LaPdP [F-43m]
functional: PET-OMat-S (machine-learned potential)
remark: without LO-TO splitting
highest phonon wavenumber at q = 0 (without LO–TO splitting): 179 cm-1

tetragonal La2Co2AlSi [No. 99]
functional: PBEsol+SOC
D(E) averaged from about 0.2 eV below to about 0.2 eV above EF: 0.693 states/eV per atom

trigonal Ga4PSb3 [No. 156]
functional: HSE06 hybrid DFT
mean atomic volume: 26.7 Å3/atom

rhombohedral Mg3ZnSe4 [No. 166]
functional: DFT (PBEsol)
directional harmonic mean hole mass ⟨1/mh*⟩⁻¹: 0.563 m_0
G_Hill: 41.07 GPa
VRH Young's modulus: 102.8 GPa
C11: 124.2 GPa
C12: 43.50 GPa

hexagonal Sr2CuGa3 [No. 187]
functional: MS-PBEl
D(E) averaged from about 0.2 eV below to about 0.2 eV above EF: 0.708 states/eV per atom

monoclinic Sc2InAl2N5 [No. 12], under biaxial strain of +2% in the (001) plane, other dimensions fixed
functional: r2SCAN+D3(BJ)-ATM
average high-frequency dielectric constant: 7.160
mean long-wavelength refractive index: 2.676

Sr2Ni4SiGe3 [Amm2]
functional: HSE03
D(E) averaged from about 0.4 eV below to about 0.4 eV above EF: 0.470 states/eV per atom
enthalpy of mixing ΔH_mix from the I4/mmm end members SrNi2Si2 and SrNi2Ge2: -2.210 meV per atom

YNaO2 [C2/m]
functional: r2SCAN meta-GGA
lowest zone-center optical phonon frequency (negative if imaginary): 135.3 cm-1
average high-frequency dielectric constant: 3.349
mean long-wavelength refractive index: 1.830

tetragonal Sc2InYN4 [No. 99]
functional: DFT (PBEsol)
Debye temperature (elastic): 645.2 K

Al3InP2AsSb [P1]
functional: DFT (PBEsol)
E_form: -0.34 eV per atom

tetragonal CuIn3P2Se2 [No. 115]
functional: DFT (PBEsol)
C44: 35.49 GPa
polycrystalline Poisson's ratio ν (Hill average): 0.318
isotropic aggregate VP: 4.333 km s⁻¹
transverse wave speed cT in a polycrystalline solid: 2.237 km s⁻¹
Debye temperature (elastic): 255.8 K

dolomite-type SrMgC2O6, -2% biaxial strain parallel to (0001)
functional: HSE06+BSE
lowest direct exciton binding energy: 3.231 eV
E_opt (first bright exciton): 5.679 eV
BSE refractive index at 589 nm: 1.704

monoclinic AuNO2F6 [No. 10], at a pressure of 2 GPa
functional: SevenNet-0+D3(BJ) (machine-learned potential)
remark: without LO-TO splitting
highest phonon wavenumber at q = 0 (without LO–TO splitting): 2437 cm-1

tetragonal Cd4S3Te [No. 115]
functional: r2SCAN meta-GGA
E_form: -0.73 eV per atom

rhombohedral Al3BN4 [No. 160]
functional: HSE06 hybrid DFT
calculated smallest valence-to-conduction band gap at the same k-point: 5.091 eV

6H-silicon carbide, -1% biaxial strain parallel to (10-10)
functional: DFT (PBEsol)
remark: without LO-TO splitting
highest phonon wavenumber at q = 0 (without LO–TO splitting): 954 cm-1
experimental value: unstrained SiC (3-layer polytype, F-43m): highest zone-centre phonon = 795 cm⁻¹ (Raman)

orthorhombic SrPdPt2O6 [No. 65]
functional: MACE-MPA-0 (machine-learned potential)
E_form: -1.19 eV per atom

rhombohedral Li2PbGeCl6 [No. 146]
functional: DFT (PBEsol)
C13: 11.11 GPa
C33: 26.85 GPa
C44: 8.92 GPa
polycrystalline Poisson's ratio ν (Hill average): 0.312
isotropic aggregate VP: 2.883 km s⁻¹
transverse wave speed cT in a polycrystalline solid: 1.506 km s⁻¹

orthorhombic La3ZnCdSn2 [No. 44]
functional: MACE-MPA-0 (machine-learned potential)
Debye temperature (elastic): 196.6 K

hexagonal NdHI2 [No. 194], under +2.25% shear between [11-20] and [0001]
functional: rVV10
remark: doubtful
shortest bond length from I to its first coordination sphere: 3.234 Å
longest I bond length in the first coordination shell: 3.244 Å

monoclinic SrBi2O4 [No. 12], +0.75% biaxial strain parallel to (100)
functional: rVV10
calculated bandgap: 2.27 eV

Ta5Sn [Cmmm]
functional: r2SCAN+SOC
mean atomic volume: 18.4 Å3/atom

trigonal Ca2RuZn6 [No. 164]
functional: optB88-vdW
E_form: -0.25 eV per atom

tetragonal Rb2CdF2Cl2 [No. 139]
functional: r2SCAN+D4
calculated smallest valence-to-conduction band gap at the same k-point: 4.718 eV

HfPtS4 [P-3m1], -1% biaxial strain in the (0001) plane
functional: r2SCAN+D3(BJ)
elastic strain energy: 2.684 meV per atom
avg. in-plane stress (+ = tension): -2.115 GPa

L21 TiCo2Al, -1% [110] uniaxial strain
functional: DFT (PBEsol)
D(E) averaged from about 0.2 eV below to about 0.2 eV above EF: 0.500 states/eV per atom
Fermi-surface average of vF: 2.954 10⁵ m/s
spin polarization near the Fermi level: 55.10 %
largest single-site spin moment (m_max): 0.568 Bohr magnetons
elastic strain energy: 1.069 meV per atom
uniaxial stress σ (positive in tension): -2.776 GPa
experimental value: unstrained TiCo2Al (Fm-3m): ordered moment = 0.35 μB (for Co)

monoclinic MgZnCd2Te4 [No. 8], under biaxial strain of +3% in the (010) plane, other dimensions fixed
functional: GW (G0W0@r2SCAN)
calculated smallest valence-to-conduction band gap at the same k-point: 1.900 eV

tetragonal NiPtAl2 [No. 123]
functional: SCAN
D(E) averaged from about 0.2 eV below to about 0.2 eV above EF: 0.411 states/eV per atom
Fermi-surface average of vF: 6.607 10⁵ m/s

Sr2CaSnTe3Se [Pm]
functional: r2SCAN meta-GGA
mass density: 4.887 g/cm^3
nearest-neighbor distance averaged over all atoms: 3.122 Å
cell parameter a: 7.922 Å
length of lattice vector b: 4.546 Å
c lattice constant: 7.962 Å
β angle of the conventional unit cell: 109.4 deg

Nb5Cr [Cmmm]
functional: HSE06 hybrid DFT
remark: without LO-TO splitting
highest phonon wavenumber at q = 0 (without LO–TO splitting): 259 cm-1

triclinic Pd3Ni3CuAu2In3 [No. 2]
functional: DFT (PBEsol)
E_form: -0.25 eV per atom

trigonal Al6PAs3Sb2 [No. 156]
functional: GAM
calculated bandgap: 0.41 eV